1. Mg$_{3}$Sc$_{2}$Co$_{2}$ (No. 12), -0.8% [001] uniaxial strain: r2SCAN lattice parameter a 9.658 Å, unit-cell parameter b 4.031 Å, c-axis length 6.653 Å, D$_{calc}$ 3.634 g cm⁻³, ⟨d$_{NN}$⟩ 2.515 Å, minimum first-shell coordination distance d$_{min}$ of Mg 2.620 Å
2. AgCu$_{2}$Bi$_{4}$ (No. 166), pressurized to 3 GPa: r2SCAN lattice parameter a 4.500 Å, c-axis length 28.32 Å, D$_{calc}$ 10.74 g cm⁻³, ⟨d$_{NN}$⟩ 2.773 Å, minimum first-shell coordination distance d$_{min}$ of Bi 2.792 Å, maximum first-shell bond length around bismuth 3.448 Å
3. C$_{3}$H$_{20}$Cl$_{2}$N$_{2}$O$_{5}$Pt (No. 2), pressurized to 1.5 GPa: r²SCAN+D3(BJ) lattice parameter a 6.169 Å, unit-cell parameter b 7.342 Å, c-axis length 12.81 Å, D$_{calc}$ 2.635 g cm⁻³, ⟨d$_{NN}$⟩ 1.136 Å, minimum first-shell coordination distance d$_{min}$ of Pt 1.996 Å [measured: C3H20Cl2N2O5Pt (P-1): a = 6.197, b = 8.163, c = 12.978 Å (single crystal, 150 K, single-crystal X-ray diffraction, on the paper's own axes)]
4. PbSnSTe (P2/m): r2SCAN lattice parameter a 7.537 Å, unit-cell parameter b 4.371 Å, c-axis length 7.576 Å, D$_{calc}$ 6.857 g cm⁻³, ⟨d$_{NN}$⟩ 3.028 Å, conventional-cell β 109.6 degrees